DFT results

tetragonal B2 Ta3 (P4/mbm, no. 127), (201) surface plane; RPBE; adsorption energy of N by RPBE -1.52 eV
Cs2NaAsBr6 (Fm-3m); HSE; calculated least direct gap 3.44 eV; calculated band gap with spin-orbit coupling 3.15 eV
trigonal Gd1 Li3 P2 (P-3m1, no. 164), (0001) surface plane; r²SCAN (remark: may be polar); surface energy 0.93 J/m²
rhombohedral Sb3 Te2 (R-3m, no. 166); r2SCAN+rVV10; density 6.58 g/cm³; energy above competing phases 37 meV/atom; cohesive energy 2.71 eV/atom; states at Fermi level 0.55 per eV per atom
RaSr7Cu16Si8Se32 (I222), (010) surface; r²SCAN; surface energy 0.24 J/m²
monoclinic Ga₂S₃; r2SCAN+rVV10; bulk modulus 42 GPa [experiment: bulk modulus 49 GPa (powder, high-pressure X-ray diffraction data of Lai et al.)]
CuCrTeO6 (Pc); r2SCAN+U; density 6.03 g/cm³; energy above competing phases 47 meV/atom
tetragonal Ag1 In5 Se8 (P-42m, no. 111); G₀W₀@r2SCAN (with r2SCAN's spin-orbit coupling added); calculated least direct gap by G0W0 with spin-orbit coupling 1.37 eV; calculated excess of the least direct gap over the band gap by G0W0 with spin-orbit coupling 0.02 eV